Simulation summary

Crystal	Space group	Case	Method	Remark	Result	expt.
Ba5Nb4MnO15	R-3m	-	PBE+U	-	max. atomic spin moment ms 4.580 Bohr magnetons	-
K4Co3O5	P-1	-	r²SCAN	-	max. atomic spin moment ms 2.520 Bohr magnetons	-
Li2CuW2O8	P-1	-	GGA-PBE	-	max. atomic spin moment ms 0.598 Bohr magnetons	ordered moment = 0.65 μB (for Cu, 1.5 K, neutron powder diffraction)
La2FeAlO6	R-3	+1% biaxial strain in the (0001) plane	GGA-PBEsol	-	max. atomic spin moment ms 0.882 Bohr magnetons	-
Re2CoSi	F-43m	using the Mn2CoSi cell parameters	HSE03	-	max. atomic spin moment ms 1.694 Bohr magnetons	-
Na3Li3CoO4	P63mc	-	r²SCAN	-	max. atomic spin moment ms 2.510 Bohr magnetons	-
CoSn2Si	Cmce	-	GGA-PBE	-	max. atomic spin moment ms 0.000 Bohr magnetons	-
MnC2O6	P21/c	spins ferromagnetic	DFT-LDA	-	max. atomic spin moment ms 2.516 Bohr magnetons	-
Li2Cr6AgO12	P-3	-	r²SCAN	-	max. atomic spin moment ms 2.610 Bohr magnetons	-
CaTi2Sn2	P4/nmm	-	GGA-PBE	-	max. atomic spin moment ms 0.863 Bohr magnetons	-
iron metagermanate (FeGeO3)	C2/c	biaxial ε∥ = -1.5%, (001) plane	HSE03	-	max. atomic spin moment ms 3.488 Bohr magnetons	-
Li2CoCl4	Cmmm	-	r2SCANh	-	max. atomic spin moment ms 2.649 Bohr magnetons	ordered moment = 2.1 μB (for Co, 1.5 K, zero-field neutron powder diffraction)
MgCr2Se4	Fd-3m	-	PW91	-	max. atomic spin moment ms 3.051 Bohr magnetons	-
VAsCl	Amm2	-1.5% biaxial strain in the (100) plane	rVV10	doubtful	max. atomic spin moment ms 0.743 Bohr magnetons	-
V2MnO3F3	Pmn21	-	PBE+U	-	max. atomic spin moment ms 4.460 Bohr magnetons	-
PbBiFeTiO6	Imm2	(100) biaxial strain, ε∥ = -1.5%, ε⊥ = 0	LAK	-	max. atomic spin moment ms 4.059 Bohr magnetons	-
manganese phosphorus trisulfide (MnPS3)	C2/m	+2.25% axial strain in the [010] direction	rev-vdW-DF2	-	max. atomic spin moment ms 4.167 Bohr magnetons; strain-induced change in total energy 2.476 meV/atom; applied uniaxial stress (σ > 0 for tension) 1.857 GPa	unstrained MnPS3 (C2/m): ordered moment = 4.43 μB (for Mn, by neutron diffraction)
Cu2CdSnO4	P-3m1	biaxial ε∥ = +0.75%, (0001) plane	HSE	-	max. atomic spin moment ms 0.217 Bohr magnetons	-
FeNi3Si2O8	Pmc21	-	r²SCAN	-	max. atomic spin moment ms 3.640 Bohr magnetons	-
MnGeS2	C2/m	-1.5% biaxial strain in the (001) plane, other dimensions held	LDA+U	-	max. atomic spin moment ms 4.350 Bohr magnetons	-
TiYSc2O6	R32	-	SCAN	-	max. atomic spin moment ms 0.833 Bohr magnetons	-
CsFeS2	Immm	+3% biaxial strain in the (001) plane, other dimensions held	GGA-PBEsol	-	max. atomic spin moment ms 2.849 Bohr magnetons	-
NaPVO4	C2/c	-	r²SCAN	-	max. atomic spin moment ms 2.600 Bohr magnetons	-
perovskite RbMnF3	Pm-3m	-	GGA-PBEsol	-	max. atomic spin moment ms 4.102 Bohr magnetons	-
SrFe2P4O14	P-1	spin-polarized, FM	GGA-PBE	-	max. atomic spin moment ms 3.835 Bohr magnetons	-
K3Mn2Tl	Cmce	-	GGA-PBE	-	max. atomic spin moment ms 3.930 Bohr magnetons	-
YCoGa9	P63/mmc	-	GGA-PBE	-	max. atomic spin moment ms 0.000 Bohr magnetons	-
FeNi2P2O8	P21/c	-	PBE+U	-	max. atomic spin moment ms 3.760 Bohr magnetons	-
BaNi2Si2O8	P-3m1	-	r²SCAN	-	max. atomic spin moment ms 2.020 Bohr magnetons	-
VTaO4	P-4m2	-	GGA-PBEsol	-	max. atomic spin moment ms 1.494 Bohr magnetons	-
Ni6TlIn3	P63/mmc	-	GGA-PBE	-	max. atomic spin moment ms 0.000 Bohr magnetons	-
Ba2LaRuO6	P-1	+2% axial strain along [100] at fixed cross-section	WC	-	max. atomic spin moment ms 1.869 Bohr magnetons	unstrained Ba2LaRuO6 (P-1): ordered moment = 1.96 μB (powder, for Ru, neutron diffraction)